Calculations on monoclinic KLaSiO₄ in #14 (spin-paired calculation) with r2SCAN yield an average volume per atom of 14 Å³ per atom. Calculations on tetragonal Sc₂Te in #129 with r2SCAN+rVV10 yield an average volume per atom of 23 Å³ per atom. Calculations on hexagonal Nb₃₆Ga₁₇SiC₁₈ in #187 with r2SCAN yield an average volume per atom of 14 Å³ per atom. Calculations on orthorhombic Na₂SiO₃ in #36 with r2SCAN+rVV10 yield an average volume per atom of 13 Å³ per atom. Experiment gives it a volume of 12.58 Å³/atom (diffraction).